First-principles data

Formula & Space group & System & observed & Functional & Remark & Volume [Å³/atom] \\
\hline
monoclinic Au$_4$P$_3$Pb$_2$Sb & Cm & +1% axial strain in the [100] direction & - & PET-MAD-S 1.6 (machine-learned potential) & - & 23.6 \\
orthorhombic PbSe & Cmcm & 1 GPa & PbSe (Fm-3m) at ambient pressure: volume 28.67 Å³/atom (298 K, diffraction) & GFN1-xTB (tight binding) & doubtful: it relaxed to a cell whose proportions differ from the given one's by over 8% & 25.4 \\